crystal  symmetry  system  method  remark  result  measured
α-PtO2  P63mc, no. 186  -1% isotropic strain within the (0001) plane  r²SCAN+D3(BJ)  -  strain normal to the (0001) plane 1.254 %  -
HfRuRhGa  F-43m  -  N12  -  density of states within about 0.2 eV of the Fermi level 0.095 states/eV per atom  -
CaLaIr2  Fm-3m, no. 225  -  HSE06 hybrid DFT  without LO-TO splitting  highest zone-center phonon frequency 222 cm⁻¹  -
AgNCO  Cmcm  -  DD-r²SCANH  -  calculated band gap 4.68 eV  optical gap = 4.0 eV (optical)
BaMgF4  Cmcm, no. 63  -  DFT (PBEsol)  without LO-TO splitting  highest zone-center phonon frequency 557 cm⁻¹  -
Ta8Ga  I4/mmm, no. 139  -  MS0  -  volume 17.3 Å³ per atom  -
rock-salt CdS  Fm-3m  +4.5% uniaxial strain along [001], other dimensions held  r2SCAN meta-GGA  -  lowest optical phonon at the zone centre (negative if imaginary) -30.60 cm⁻¹  -
Cs3K2AgSb2  R-3m, no. 166  -  DFT-LDA  -  volume 37.8 Å³ per atom  -
SrMgO2  P3121, no. 152  -  DFT (PBEsol)  -  elastic Debye temperature 423.2 K  -
Li2RhIn  F-43m, no. 216  at the lattice parameters of Li2AgIn  DFT (PBEsol)  -  density of states within about 0.2 eV of the Fermi level 0.398 states/eV per atom; mean Fermi velocity 6.856 10⁵ m/s; Drude plasma energy (mean over directions) 5.563 eV; resistivity times mean free path, ρλ (mean over directions) 11.74 10⁻¹⁶ Ω m²  -
Pd3TeSe  R3  -  r²SCAN+SOC  -  density of states within about 0.4 eV of the Fermi level 0.369 states/eV per atom; energy of mixing from Pd3Te2 and Pd3Se2 in the R32 structure -1.748 meV/atom  -
Y2ScInN4  Cmmm, no. 65  -  r2SCAN meta-GGA  -  mean electron effective mass 0.31 electron masses  -